Calculated properties

| Compound | Symmetry | Method | Atomic volume [A^3/atom] | experiment |
|---|---|---|---|---|
| CaAl2O4 | I-4 | r2SCAN | 13.6 | CaAl2O4 (P21/c): volume 12.73 Å³/atom (diffraction) |
| AlPtTa | P6<sub>3</sub>/mmc | HSE06 | 15.7 | - |
| RbBiNb4O12 | R3 | r2SCAN | 14.1 | - |
| MgO<sub>4</sub>SiV | Imma | r2SCAN+U | 9.7 | - |
| MgSbSc | P4/nmm | r2SCAN | 23.1 | - |
| F<sub>4</sub>Na<sub>2</sub>Ni | Pbam | r2SCAN | 11.7 | - |
| Bi<sub>4</sub>Cu<sub>2</sub>Te | R-3m | r2SCAN+rVV10 | 28.7 | - |
| CoGe<sub>2</sub> | Fm-3m | r2SCAN | 14.6 | - |
| O<sub>5</sub>Sc<sub>6</sub> | C2/m | PBEsol | 11.8 | - |
| CaTiO3 | R3c | r2SCAN | 11.3 | CaTiO3 (Pnma): volume 11.18 Å³/atom (diffraction) |
| SnAs2S2 | R-3m | r2SCAN+rVV10 | 23.9 | - |
| CuLiSi | Pnma | PBEsol | 13.8 | - |